Computed values

SCAN run on CeRh3 (#221) finished: magnetization M = 0.00 Bohr magnetons per atom
DFT (r2SCAN) run on B2 RuGa (#221) finished: magnetization M = 0.00 Bohr magnetons per atom
HSE06+D3 run on Pt2B (#194) finished: magnetization M = 0.00 Bohr magnetons per atom
AM05 run on inverse Heusler Fe2CoSi (#216) finished: magnetization M = 1.21 Bohr magnetons per atom; vs experiment: saturation moment per atom = 1.22 μB (polycrystal, 5 K, SQUID magnetometry at 5 T)